Simulation summary

According to DFT (r2SCAN), Th4SnO6 (I4/mmm) has a bulk modulus of 146 GPa.

According to DFT (r2SCAN), Ca3CdHf4O12 (R3) has a bulk modulus of 145 GPa.

At the r²SCAN+U level, Zn2Cr7Se3S6 (P-31m) shows a bulk modulus of 91 GPa.

According to DFT (r2SCAN), AgAu8In2 (Immm) has a bulk modulus of 121 GPa.

At the DFT (r2SCAN) level, LuB3 (Pbam) shows a bulk modulus of 158 GPa.

According to DFT (r2SCAN), Mg2TiIr2 (I4/mmm) has a bulk modulus of 113 GPa.

At the r²SCAN+U level, delafossite copper aluminum dioxide (R-3m) shows a bulk modulus of 185 GPa. Measurements on CuAlO2 (R-3m) find a bulk modulus of 200 GPa (high-pressure X-ray diffraction).

At the r²SCAN+rVV10 level, Sr2CaCd2Sb2F4 (I4/mmm) shows a bulk modulus of 57 GPa.

According to DFT (r2SCAN), KTaO3 (potassium metatantalate) (R-3) has a bulk modulus of 84 GPa. Experiment gives KTaO3 (Pm-3m) a bulk modulus of 230 GPa.

At the DFT (r2SCAN) level, 36H-carborundum shows a bulk modulus of 228 GPa. Experimentally, SiC (phase not stated) has a bulk modulus of 230.2 GPa (Birch-Murnaghan fit to 68.4 GPa with K0' = 4, diamond anvil cell compression).

According to r²SCAN+rVV10, Sr5Cd3Sb3F7 (P4/nmm) has a bulk modulus of 56 GPa.

According to DFT (r2SCAN), BiMgZnInO6 (R3) has a bulk modulus of 156 GPa.

At the DFT (r2SCAN) level, Ge2SiAs4 (I-4) shows a bulk modulus of 54 GPa.

At the DFT (r2SCAN) level, NaCl-type hafnium(IV) carbide shows a bulk modulus of 246 GPa. Experimentally, HfC (Fm-3m) has a bulk modulus of 241 GPa (298 K).

According to DFT (r2SCAN), Tl3Sr2YO8 (P21/m) has a bulk modulus of 120 GPa.

At the DFT (r2SCAN) level, Ti4C3N (R-3m) shows a bulk modulus of 271 GPa.

According to DFT (r2SCAN), LaRuSi (P4/nmm) has a bulk modulus of 70 GPa.

At the DFT (r2SCAN) level, trigonal V6C5 shows a bulk modulus of 250 GPa.

According to DFT (r2SCAN), Cd2GeON2 (Cc) has a bulk modulus of 134 GPa.

At the DFT (r2SCAN) level, Tb3Zn2Ga (P-3m1) shows a bulk modulus of 67 GPa.

At the DFT (r2SCAN) level, NiZnAl2 (P42/mnm) shows a bulk modulus of 114 GPa.

According to DFT (r2SCAN), HfTi3Fe4Sb4 (Pm) has a bulk modulus of 103 GPa.

According to DFT (r2SCAN), Hf4Ir2In5 (P2/m) has a bulk modulus of 103 GPa.